{"formula": "ordered Al0.2Ga0.8Sb0.6As0.4", "sg": "R3m, No. 160", "xc": "PET-OMat-S (machine-learned potential)", "stiffness matrix element C44 [GPa]": 27.57, "Poisson's ratio (Hill)": 0.244, "empirical Vickers hardness estimate [GPa]": 4.598, "polycrystalline longitudinal sound velocity [km/s]": 4.266, "aggregate shear-wave velocity VS [km/s]": 2.482, "Debye temperature from elastic constants [K]": 271.4}
{"formula": "VNi7", "sg": "P-6m2, No. 187", "xc": "MEAM (force field)", "stiffness matrix element C44 [GPa]": 75.96, "Poisson's ratio (Hill)": 0.299, "polycrystalline longitudinal sound velocity [km/s]": 5.974, "aggregate shear-wave velocity VS [km/s]": 3.201, "Debye temperature from elastic constants [K]": 470.8}
{"formula": "ZnSc2GeN4", "sg": "I-42m", "case": "on the lattice of ZnIn2GeN4", "xc": "MACE-MPA-0+D3(BJ) (machine-learned potential)", "stiffness matrix element C44 [GPa]": 42.33, "Poisson's ratio (Hill)": 0.328, "polycrystalline longitudinal sound velocity [km/s]": 6.128, "aggregate shear-wave velocity VS [km/s]": 3.101, "Debye temperature from elastic constants [K]": 435.3}
{"formula": "Co4Pd3", "sg": "I4/mmm, No. 139", "xc": "EAM (force field)", "stiffness matrix element C44 [GPa]": 92.26, "Poisson's ratio (Hill)": 0.356, "polycrystalline longitudinal sound velocity [km/s]": 5.090, "aggregate shear-wave velocity VS [km/s]": 2.406, "Debye temperature from elastic constants [K]": 344.0}
{"formula": "ScTiPt", "sg": "P-62m, No. 189", "xc": "PET-OMat-S (machine-learned potential)", "stiffness matrix element C44 [GPa]": 47.24, "Poisson's ratio (Hill)": 0.385, "polycrystalline longitudinal sound velocity [km/s]": 4.332, "aggregate shear-wave velocity VS [km/s]": 1.872, "Debye temperature from elastic constants [K]": 236.8}
{"formula": "BaNi3Si", "sg": "P4/nmm", "xc": "SevenNet-0 (machine-learned potential)", "stiffness matrix element C44 [GPa]": 29.55, "Poisson's ratio (Hill)": 0.344, "polycrystalline longitudinal sound velocity [km/s]": 4.558, "aggregate shear-wave velocity VS [km/s]": 2.220, "Debye temperature from elastic constants [K]": 283.5}
{"formula": "La2Y3ScSe9", "sg": "P3m1, No. 156", "xc": "SevenNet-0+D3(BJ) (machine-learned potential)", "stiffness matrix element C44 [GPa]": 37.92, "Poisson's ratio (Hill)": 0.376, "polycrystalline longitudinal sound velocity [km/s]": 3.603, "aggregate shear-wave velocity VS [km/s]": 1.604, "Debye temperature from elastic constants [K]": 181.6}
{"formula": "L12 TiPd3", "sg": "Pm-3m", "xc": "PBEsol", "stiffness matrix element C44 [GPa]": 127.1, "Poisson's ratio (Hill)": 0.289, "polycrystalline longitudinal sound velocity [km/s]": 5.721, "aggregate shear-wave velocity VS [km/s]": 3.117, "Debye temperature from elastic constants [K]": 424.9}
{"formula": "CoFeAs", "sg": "P4/nmm, No. 129", "xc": "PET-OMat-S (machine-learned potential)", "stiffness matrix element C44 [GPa]": 12.71, "Poisson's ratio (Hill)": 0.371, "polycrystalline longitudinal sound velocity [km/s]": 4.658, "aggregate shear-wave velocity VS [km/s]": 2.112, "Debye temperature from elastic constants [K]": 302.9}
{"formula": "YInOTe2", "sg": "P4/nmm", "case": "on the lattice of YInOSe2", "xc": "MACE-MPA-0 (machine-learned potential)", "stiffness matrix element C44 [GPa]": 18.65, "Poisson's ratio (Hill)": 0.166, "polycrystalline longitudinal sound velocity [km/s]": 3.058, "aggregate shear-wave velocity VS [km/s]": 1.936, "Debye temperature from elastic constants [K]": 226.4}
{"formula": "W5Al2C3", "sg": "R-3m, No. 166", "xc": "PET-OMat-S (machine-learned potential)", "stiffness matrix element C44 [GPa]": 114.2, "Poisson's ratio (Hill)": 0.310, "polycrystalline longitudinal sound velocity [km/s]": 5.133, "aggregate shear-wave velocity VS [km/s]": 2.695, "Debye temperature from elastic constants [K]": 382.4}
{"formula": "NiAlF6", "sg": "R-3, No. 148", "xc": "PET-OMat-S (machine-learned potential)", "stiffness matrix element C44 [GPa]": 75.81, "Poisson's ratio (Hill)": 0.108, "polycrystalline longitudinal sound velocity [km/s]": 5.805, "aggregate shear-wave velocity VS [km/s]": 3.847, "Debye temperature from elastic constants [K]": 555.3}
{"formula": "RbCaCO3F", "sg": "P-6m2, No. 187", "xc": "SevenNet-0 (machine-learned potential)", "stiffness matrix element C44 [GPa]": 19.63, "Poisson's ratio (Hill)": 0.295, "polycrystalline longitudinal sound velocity [km/s]": 5.056, "aggregate shear-wave velocity VS [km/s]": 2.726, "Debye temperature from elastic constants [K]": 362.2}
{"formula": "HfN", "sg": "P63/mmc", "case": "started as NiAs type", "xc": "MACE-MPA-0 (machine-learned potential)", "stiffness matrix element C44 [GPa]": 92.00, "E − E(P63/mmc) [meV atom⁻¹]": 337.9, "Poisson's ratio (Hill)": 0.293, "polycrystalline longitudinal sound velocity [km/s]": 5.629, "aggregate shear-wave velocity VS [km/s]": 3.048, "Debye temperature from elastic constants [K]": 442.6, "measured": "HfN (Fm-3m): Poisson's ratio 0.28 (sound velocity), Debye temperature 421 K (calorimetric)"}
{"formula": "MgSr", "sg": "Pm-3m, No. 221", "xc": "HSE12+SOC", "stiffness matrix element C44 [GPa]": 19.27, "polycrystalline longitudinal sound velocity [km/s]": 3.738, "aggregate shear-wave velocity VS [km/s]": 2.130, "Debye temperature from elastic constants [K]": 210.6}
{"formula": "MnV5Cr2", "sg": "I4/mmm, No. 139", "xc": "SevenNet-l3i5 (machine-learned potential)", "stiffness matrix element C44 [GPa]": 51.72, "Poisson's ratio (Hill)": 0.380}